Simulation summary

WFeCo4 (F-43m) was studied in DFT (PBEsol), where its density equals 11.79 g/cm³, its mean distance to the nearest neighbour equals 2.403 Å, its lattice constant a equals 6.447 Å and its mean distance from W to its 16 nearest neighbours equals 2.703 Å.
Within hybrid DFT (HSE06), Sc2SeSF2 (P21/m) (2 + 2 superlattice) is found to have a density of 4.591 g/cm³, a mean distance to the nearest neighbour of 2.413 Å, a lattice constant a of 6.712 Å, a lattice constant b of 3.579 Å, a lattice constant c of 7.196 Å and a β of the conventional cell of 90.07 °.
orthorhombic perovskite NbRbO3 was studied in hybrid DFT (HSE06), where its density equals 5.429 g/cm³, its mean distance to the nearest neighbour equals 2.058 Å, its lattice constant a equals 3.949 Å, its lattice constant b equals 5.895 Å, its lattice constant c equals 5.949 Å and its mean distance from Rb to its 12 nearest neighbours equals 2.910 Å. In the lab, it shows a = 3.991, b = 5.822, c = 5.864 Å (300 K, diffraction, on the paper's own axes).
Within DFT (r2SCAN), LaCoInGaBi (Pmm2) (2 + 2 superlattice) is found to have a density of 8.121 g/cm³, a mean distance to the nearest neighbour of 2.630 Å, a lattice constant a of 4.869 Å, a lattice constant b of 5.122 Å, a lattice constant c of 9.696 Å and a mean distance from In to its 2 nearest neighbours of 2.489 Å.
Within r²SCAN+D3(BJ), Ga4TeSeS2 (P3m1) (3 + 3 superlattice) is found to have a density of 4.675 g/cm³, a mean distance to the nearest neighbour of 2.429 Å, a lattice constant a of 3.755 Å, a lattice constant c of 47.95 Å, a mean distance from Te to its 3 nearest neighbours of 2.578 Å and a mean distance from Se to its 3 nearest neighbours of 2.454 Å.
Within DFT (r2SCAN), AlCuNiHf (P-3m1) is found to have a density of 9.322 g/cm³, a mean distance to the nearest neighbour of 2.501 Å, a lattice constant a of 4.116 Å, a lattice constant c of 7.958 Å and a mean distance from Hf to its 14 nearest neighbours of 2.873 Å.
Within DFT (r2SCAN), WMoTa2N2 (P21/m) (2 + 2 superlattice) is found to have a density of 14.90 g/cm³, a mean distance to the nearest neighbour of 2.197 Å, a lattice constant a of 6.167 Å, a lattice constant b of 3.084 Å, a lattice constant c of 7.848 Å and a β of the conventional cell of 90.00 °.
Within DFT (PBEsol), MnPd2Si (Cmcm) is found to have a density of 8.686 g/cm³, a mean distance to the nearest neighbour of 2.480 Å, a lattice constant a of 3.233 Å, a lattice constant b of 9.881 Å, a lattice constant c of 7.081 Å and a mean distance from Si to its 11 nearest neighbours of 2.652 Å.